DFT (LDA) gives cubic HfAuZn2 in F-43m a formation enthalpy of -0.32 eV per atom. N12 gives Ba4SeS2Te in Pmmm (+0.5% uniaxial strain along [001]) a strain-induced change in total energy of 0.100 meV per atom and a uniaxial stress (tension positive) of 0.242 GPa. WC predicts that cubic ScN (+4.5% uniaxial strain along [111]) has a volume per atom of 11.5 Å³ per atom. As measured, unstrained ScN (Fm-3m) has a volume of 11.46 Å³/atom (diffraction). DFT-PBEsol gives orthorhombic Ba2Au3Ga in Pmm2 (remark: without LO-TO splitting) a highest optical phonon frequency at Γ of 180 cm-1.